1. VOBrI, 2D sheet, at the lattice parameters of NbOBrI: PBEsol largest atomic spin magnetic moment 0.701 μB
2. wolframite nickel tungsten oxide, ferromagnetic order: mBJ largest atomic spin magnetic moment 1.797 μB; vs observed: NiWO4 (P2/c): ordered moment = 2.25 μB (single crystal, for Ni, single-crystal neutron diffraction)
3. monoclinic iron dichloride in C2/m, at the lattice parameters of MnCl2: rev-vdW-DF2 largest atomic spin magnetic moment 3.474 μB; vs observed: unstrained FeCl2 (rhombohedral, R-3m): ordered moment = 4.5 μB (for Fe, neutron diffraction)
4. rhombohedral FeBi2ScO6 in R3, (0001)-plane biaxial strain: +0.75%: HSE06 (remark: not the ground state) largest atomic spin magnetic moment 3.987 μB